Simulation summary

Compound  Space group  Case  Theory  Remark  Volume [Å³/atom]  experimental value
monoclinic NbV₇Ru₄  No. 8  -  PBEsol  -  13  -
tetragonal Y₂LuRu₂In  No. 139  -  r2SCAN  -  21  -
orthorhombic LaCuSe₂  No. 51  -  MACE-MPA-0 (machine-learned potential)  -  28  LaCuSe2 (P21/c): volume 23.06 Å³/atom (diffraction)
trigonal Ga₉NAs₈  No. 157  -  PET-MAD-S 1.6+D3(BJ) (machine-learned potential)  -  21  -
monoclinic MoTeS₄  No. 10  (100)-plane biaxial strain: +2%  rVV10  doubtful: it relaxed to a cell whose proportions differ from the given one's by over 8%  23  -
tetragonal Zr₂Co₂BiSb  No. 115  m/n superlattice, m = 2, n = 2  vdW-DF2  -  21  -
tetragonal AgCdHgGaTe₄  No. 82  -  PBEsol  -  32  -
ZrNH  F-43m  -  PBEsol  -  10  -
tetragonal Li₂InGaO₄  No. 82  -  r2SCAN  -  12  -
tetragonal CuInSiS₄  No. 82  -  LDA  -  20  -
trigonal Mg₂In₂Se₅  No. 164  -  LDA  -  25  -
trigonal Rh₂In₂Sn  No. 164  (0001)-plane biaxial strain: -3%  r2SCAN  -  19  -